{"compound": "tetragonal MoZrTiN₃", "space_group": "No. 107", "method": "DFT-PBE", "remark": "doubtful: it includes the strain energy of another functional's geometry", "E_form [eV per atom]": -1.2}
{"compound": "B1 BaSe", "system": "uniaxial [111] strain of -2%", "method": "PBE0", "calculated band gap [eV]": 3.4, "experiment": "unstrained BaSe (NaCl type, Fm-3m): band gap = 3.42 eV (single crystal, 2 K, indirect, X conduction band to Γ valence band)"}
{"compound": "fluorite-type PtAl2", "space_group": "Fm-3m", "method": "LAK", "volume per atom [A^3/atom]": 17, "experiment": "volume = 17.20 Å³/atom (diffraction)"}
{"compound": "cubic MgSe₂", "space_group": "No. 205", "system": "in the MgTe₂ lattice", "method": "DFT-PBEsol", "remark": "doubtful", "hole eff. mass (directional harmonic avg.) [m_e]": 0.891}
{"compound": "cubic Ba₃CdF₈", "space_group": "No. 221", "method": "GLLB-SC", "electron effective mass m* [m_e]": 0.79}
{"compound": "zinc-blende BeTe", "system": "+2.25% (001) biaxial strain", "method": "PET-OMAD-S (machine-learned potential)", "volume per atom [A^3/atom]": 23}
{"compound": "cubic Cs₂NaVCl₆", "space_group": "No. 225", "method": "DFT-PBEsol", "magnetic moment per atom [μB per atom]": 0.2}
{"compound": "AlSb", "system": "+2.25% [111] uniaxial strain, lateral dimensions fixed", "method": "PBE+D3(BJ)", "remark": "doubtful", "electron effective mass m* [m_e]": 0.16, "experiment": "unstrained AlSb (F-43m): electron mass = 0.3 m_e (mean value)"}